Compound, Space group, System, Theory, Result, expt.
rhombohedral ZrTiN2, "R-3m, no. 166", -, PBE, E_form -1.71 eV/atom, -
(100) tetragonal Ga2AlSbAs2 surface, "I-4m2, no. 119", film thickness 8.2 Å, PBE, CBM depth below vacuum 3.97 eV, -
TaB, -, "(001) thin film, film thickness ~8 Å", RPBE, electron work function 3.49 eV, -
Mn6ZnGaN2, Fm-3m, -, MACE-MPA-0 (machine-learned potential), mean atomic volume 11.1 Å3/atom, -
Mo, -, "(001) thin film, around 8 angstroms thick, outermost molybdenum swapped out for gold", r2SCAN, average DOS within approximately ±0.2 eV of the Fermi level 0.885 states/eV per atom, -
rhombohedral AlB3Sb3As, "R3m, no. 160", -, HSE06, calculated band-gap energy 0.50 eV, -
(110) zinc-blende AlN surface, -, film thickness 7.8 Å, PBE, specific surface energy 2.22 J m-2, -
monoclinic SnGeSe4, "P2/m, no. 10", "atomically thin sheet, 1-layer", PBE+D3(BJ), CBM depth below vacuum 5.49 eV, -
(100) β-LiGaO2 surface, -, film thickness 13.5 Å, PW91, CBM depth below vacuum 3.68 eV, -
cubic BAs, "F-43m, no. 216", -, PBE, mean atomic volume 14.0 Å3/atom, volume = 13.63 Å³/atom (diffraction)
trigonal CoNiAs2, "P-3m1, no. 164", -, PBEsol, mean atomic volume 13.8 Å3/atom, -
In3Al2P3As2, Cm, "neutral In vacancy (site 1 of 3), 30-atom cell, from the pure elements", r2SCAN, formation enthalpy 4.37 eV, -